Simulation summary

Ti2Nb2In [P4/nmm] by r2SCAN meta-GGA -> cell volume per atom 18.2 Å3/atom
GaMg₆NaS₈ [Fm3̄m, #225] by r2SCANh -> cell volume per atom 17.7 Å3/atom
SbSc₂ [P4/nmm, #129] by r2SCAN meta-GGA -> cell volume per atom 23.2 Å3/atom; vs observed: volume 23.09 Å³/atom (293 K, diffraction)
Bi₂Sb₂Sn [P3̄m1, #164] by r2SCAN meta-GGA -> cell volume per atom 32.4 Å3/atom
Ca₂Ga₆In₂Pt₉ [R3̄m, #166] by r2SCAN meta-GGA -> cell volume per atom 17.4 Å3/atom
BaGeN₄Zn₃ [Cm, #8] by r2SCAN meta-GGA -> cell volume per atom 13.2 Å3/atom
BaKNbO₆Ti [Pm, #6] by r2SCAN meta-GGA -> cell volume per atom 13.0 Å3/atom
In₃NO₃ [R3m, #160] by r2SCAN meta-GGA -> cell volume per atom 14.0 Å3/atom
Ga₃Lu₂O₉Sc [P6₃cm, #185] by r2SCAN meta-GGA -> cell volume per atom 11.5 Å3/atom
Sc3O4 [Pm-3m] by DFT (PBEsol) -> cell volume per atom 11.3 Å3/atom
BiLaPd₂SbSc [P4̄m2, #115] by r2SCAN meta-GGA -> cell volume per atom 24.6 Å3/atom
As₄Fe₂IrNiTaTi₃ [Pmm2, #25] by r2SCAN meta-GGA -> cell volume per atom 15.3 Å3/atom
N₄Si₃ [P6̄, #174] by r2SCAN meta-GGA -> cell volume per atom 10.4 Å3/atom; vs observed: N4Si3 (P63/m): volume 10.40 Å³/atom (295 K, diffraction)
Ca₄NdO₅ [I4/m, #87] by r2SCAN meta-GGA -> cell volume per atom 14.3 Å3/atom
BrCsNa₈ [R3m, #160] by optB86b-vdW -> cell volume per atom 40.6 Å3/atom
Mg₂Sc₆Zn [I4/mmm, #139] by DFT-LDA -> cell volume per atom 21.2 Å3/atom
C₂SeTi₃ [P3̄m1, #164] by DFT (PBEsol) -> cell volume per atom 12.1 Å3/atom
CuGdO₂ [Pnma, #62] by r2SCAN meta-GGA -> cell volume per atom 14.4 Å3/atom
B₄Ca [P4/mbm, #127] by r2SCAN meta-GGA -> cell volume per atom 10.4 Å3/atom
RuInGa2 [P42/mnm] by r2SCAN+rVV10 -> cell volume per atom 18.7 Å3/atom
Fe₈MnSb₈Ta₆W [F4̄3m, #216] by r2SCAN meta-GGA -> cell volume per atom 17.1 Å3/atom
BaI₈In₄Sr [I4̄, #82] by r2SCAN+rVV10 -> cell volume per atom 39.1 Å3/atom
Cr₂O₆VZr [R3, #146] by r2SCAN meta-GGA -> cell volume per atom 10.7 Å3/atom
ZnScSe [P4/nmm] by r2SCAN meta-GGA -> cell volume per atom 19.4 Å3/atom
Al₂CS [I4̄2d, #122] by r2SCAN meta-GGA -> cell volume per atom 15.2 Å3/atom
Li₂MgSe₂ [P3m1, #156] by r2SCAN+rVV10 -> cell volume per atom 20.2 Å3/atom
Al₂As₂Sr [P6₃/mmc, #194] by r2SCAN meta-GGA -> cell volume per atom 24.8 Å3/atom
C₂NTi₆ [P4₂/mnm, #136] by r2SCAN meta-GGA -> cell volume per atom 12.8 Å3/atom
Ag₂SiTe₄Zn [I4̄, #82] by r2SCAN meta-GGA -> cell volume per atom 29.9 Å3/atom
O₆TiV₂ [Amm2, #38] by HSEsol -> cell volume per atom 9.7 Å3/atom
AuK₃O [Pm3̄m, #221] by r2SCAN meta-GGA -> cell volume per atom 28.5 Å3/atom; vs observed: volume 28.78 Å³/atom (diffraction)
orthorhombic SiSr₂ by r2SCAN meta-GGA -> cell volume per atom 33.4 Å3/atom; vs observed: volume 33.35 Å³/atom (diffraction)